| Compound | Space group | System | Theory | Result | measured |
|---|---|---|---|---|---|
| Ni8GeSi7 | Pm | - | r2SCAN | V/N 12 Å3/atom | - |
| Li3Au | Fm-3m, #225 | neutral Li-on-Au antisite defect (Li_Au), 32-atom supercell | PBE | density of electronic states g(E) within roughly 0.4 eV on either side of the Fermi level 0.345 states/eV per atom | - |
| W2SSeTe2 | P3m1 | neutral H interstitial, 24-atom cell, from the pure elements | optB88-vdW | formation energy 0.9 eV | - |
| ordered In0.2Ga0.6Al0.2Sb | Cm, #8 | Te-on-Sb substitution (Te_Sb) (next to 1 Ga and 3 In), sublattice concentration 1/15 | PBE | a-axis length 7.784 Å; lattice parameter b 4.478 Å; average bond length at the dopant site (4 nearest neighbors) 2.888 Å; atomic volume change ΔΩ/Ω_0 0.824 % | - |
| CdZn2O3 | Imm2 | (010) surface, 5.1 Å film | PBE | ionization energy 6.1 eV | - |
| Li3AlGa2S3Se3 | Cm, #8 | (010) surface plane, thickness t = 5.5 Å | r2SCAN | electron affinity χ 3.2 eV | - |
| V2MoO8 | Cm, #8 | - | B3LYP | calculated bandgap energy 2.5 eV | - |
| ordered LiCl0.5Br0.5 | P4/mmm, #123 | (110) surface plane, thickness t = 16.0 Å | PBE+D3(BJ) | electron affinity χ 1.3 eV | - |
| palladium silicide | P-62m, #189 | - | PET-OMat-S (machine-learned potential) | V/N 14 Å3/atom | volume = 13.94 Å³/atom (diffraction) |
| lithium manganese(III) oxide | Fddd, #70 | neutral H interstitial (H_i), 32-atom supercell | WC | calculated widest gap in the density of states around E_F 0.510 eV; calculated HOMO-LUMO energy gap ΔE_HL 0.174 eV | - |
| Mg16ScAl12 | I-43m | Ag substituting for Mg (16-fold site), 1 in 16 | PBEsol | density of electronic states g(E) within roughly 0.4 eV on either side of the Fermi level 0.382 states/eV per atom | - |
| ferroelectric lithium tantalate | R3c, #161 | Hg-on-Li substitution (Hg_Li), sublattice concentration 1/8 | PBE | substitutional energy 6.0 eV | - |